Calculated properties

L-SbOF; PBEsol+D3; volume per atom: 16 Å³/atom; vs experiment: volume 16.62 Å³/atom (diffraction)
CaKI3 [P4/mbm, no. 127]; r2SCAN; volume per atom: 44 Å³/atom
ordered Si0.5Ge0.125Sn0.375 [P2, no. 3], +3% [010] uniaxial strain; GFN1-xTB (tight binding); volume per atom: 25 Å³/atom
Co5Fe3B4 [Amm2, no. 38], +2% [010] uniaxial strain; PET-OMat-S (machine-learned potential); volume per atom: 9 Å³/atom
Ti2Ta2VZrC6 [P3m1, no. 156]; PBEsol; volume per atom: 11 Å³/atom
FeTi2BaF11 [I4/m, no. 87]; PBE+U; volume per atom: 12 Å³/atom
V5C2N3 [R-3m, no. 166], pressurized to 8 GPa; r2SCAN; volume per atom: 9 Å³/atom
Mn2Ba3O5F2 [I4/mmm, no. 139]; PBE+U; volume per atom: 15 Å³/atom
RuMnP2 [P21/m, no. 11]; PBEsol; volume per atom: 12 Å³/atom
ordered MgSe0.4Te0.6 [R-3m, no. 166]; PET-MAD-S 1.6 (machine-learned potential); volume per atom: 24 Å³/atom
orthorhombic WP; PBE; volume per atom: 15 Å³/atom; vs experiment: volume 14.39 Å³/atom (diffraction)
ordered Zn0.5Hg0.5Te [P3m1, no. 156]; r2SCAN; volume per atom: 32 Å³/atom
SnSi2O6 [C222], at 5 GPa; r2SCAN; volume per atom: 15 Å³/atom
CaF2-type NiSi2, -1% [111] uniaxial strain; PBEsol; volume per atom: 13 Å³/atom; vs experiment: unstrained NiSi2 (Fm-3m): volume 13.17 Å³/atom (diffraction)
tetragonal BiOBr, +1.5% [100] uniaxial strain; LDA; volume per atom: 20 Å³/atom; vs experiment: unstrained BiOBr (P4/nmm): volume 20.64 Å³/atom (diffraction)
orthorhombic ZnSiN2 [Pna21], -1% uniaxial strain along [001]; PBEsol; volume per atom: 10 Å³/atom
WSi3O8 [C2, no. 5]; PBE (remark: doubtful: a missing or small moment may come from starting with too little spin, or none); volume per atom: 15 Å³/atom
SnSi3C2Ge2 [Pmm2, no. 25], +1% biaxial strain parallel to (001); PBEsol; volume per atom: 17 Å³/atom
Cu2AgCo [Cmmm, no. 65]; EAM (force field); volume per atom: 13 Å³/atom
In4Te2SeS [P3m1, no. 156]; SevenNet-l3i5+D3(BJ) (machine-learned potential); volume per atom: 32 Å³/atom
Mo2S3Te [P3m1], -4.5% biaxial strain in the (0001) plane; r2SCAN+D3(BJ); volume per atom: 18 Å³/atom
ordered GeS0.8Se0.2 [I4/mmm, no. 139]; LDA; volume per atom: 19 Å³/atom
Hg3Ca2Si [R-3m, no. 166]; PBE+D3(BJ); volume per atom: 23 Å³/atom
cubic PbTiO3 [Pm-3m]; WC; volume per atom: 12 Å³/atom; vs experiment: PbTiO3 (P4mm): volume 12.63 Å³/atom (diffraction)